Calculated properties

Ge<sub>2</sub>Ga<sub>2</sub>Te<sub>5</sub> (P-3m1, #164) / LDA / formation enthalpy: -0.13 eV atom⁻¹
LaSc2AlN4 (I-4m2) / r²SCAN / formation enthalpy: -1.42 eV atom⁻¹
Nb<sub>5</sub>As<sub>6</sub> (P6<sub>3</sub>/mcm, #193) / PET-OMat-S (machine-learned potential) / formation enthalpy: -0.36 eV atom⁻¹
zircon-type YAsO<sub>4</sub> (I4<sub>1</sub>/amd, #141) / r²SCAN / formation enthalpy: -2.66 eV atom⁻¹
Ga2SeTe2 (R3m) / SCAN (remark: doubtful: it includes the strain energy of another functional's geometry) / formation enthalpy: -0.22 eV atom⁻¹
KCaHfNbO<sub>6</sub> (F-43m, #216) / LDA / formation enthalpy: -3.31 eV atom⁻¹
Hf<sub>4</sub>AlN<sub>3</sub> (P6<sub>3</sub>/mmc, #194) / PBE (remark: doubtful: it includes the strain energy of another functional's geometry) / formation enthalpy: -1.40 eV atom⁻¹
SnO<sub>2</sub> (P6<sub>2</sub>22, #180) / r²SCAN (remark: doubtful: it includes the strain energy of another functional's geometry) / formation enthalpy: -1.41 eV atom⁻¹; vs expt.: SnO2 (tetragonal, P42/mnm): formation enthalpy -580.7 kJ/mol (298 K)
InGa<sub>2</sub>Al<sub>3</sub>N<sub>6</sub> (P3m1, #156) / r²SCAN / formation enthalpy: -0.98 eV atom⁻¹
LiAlO<sub>2</sub> (P6<sub>3</sub>/mmc, #194) / MACE-MPA-0 (machine-learned potential) / formation enthalpy: -2.62 eV atom⁻¹; vs expt.: LiAlO2 (P41212): formation enthalpy -1190 kJ/mol (298 K, Kubaschewski's thermochemical tables)
In<sub>2</sub>GaN<sub>3</sub> (I-4m2, #119) / PBE+D3(BJ) / formation enthalpy: -0.11 eV atom⁻¹
MgZn5O6 (Cm) / MACE-MPA-0 (machine-learned potential) / formation enthalpy: -1.77 eV atom⁻¹
GeTe (P63/mmc) / PET-OMat-S (machine-learned potential) (remark: doubtful: it includes the strain energy of another functional's geometry) / formation enthalpy: -0.04 eV atom⁻¹; vs expt.: GeTe (R3m): formation enthalpy -33.5 kJ/mol
Cd2SSe (P-4m2) / PET-OMat-S (machine-learned potential) / formation enthalpy: -0.63 eV atom⁻¹
Ce2TiAlO6 (P4/mmm, no. 123) / PBEsol / formation enthalpy: -3.22 eV atom⁻¹
NaMnSn3O8 (Cm, no. 8) / PBE+U / formation enthalpy: -2.03 eV atom⁻¹
Sc<sub>6</sub>AlN<sub>7</sub> (C2/m, #12) / PBEsol / formation enthalpy: -1.92 eV atom⁻¹
Ge<sub>2</sub>Sn<sub>2</sub>S<sub>3</sub>Te (Pmmm, #47) / PET-OMat-S (machine-learned potential) / formation enthalpy: -0.22 eV atom⁻¹
AuCu3-type YPt<sub>3</sub> / PBEsol / formation enthalpy: -0.99 eV atom⁻¹; vs expt.: formation enthalpy -347.6 kJ/mol (direct synthesis calorimetry)
ordered GaTe<sub>0.5</sub>Se<sub>0.5</sub> (R3m, #160) / LDA / formation enthalpy: -0.42 eV atom⁻¹
Ba2Hf7O16 (R-3) / r²SCAN (remark: doubtful: it includes the strain energy of another functional's geometry) / formation enthalpy: -3.79 eV atom⁻¹
Ga2AlNAs2 (Imm2) / PET-OMat-S (machine-learned potential) / formation enthalpy: -0.30 eV atom⁻¹
FeGa<sub>2</sub>Se<sub>4</sub> (I-42m, #121) / PBE / formation enthalpy: -0.45 eV atom⁻¹
6H-ZnS, P63mc configuration 2 prior to optimization / PBE / formation enthalpy: -0.82 eV atom⁻¹; vs expt.: ZnS (sphalerite, F-43m): formation enthalpy -205.98 kJ/mol (298.15 K)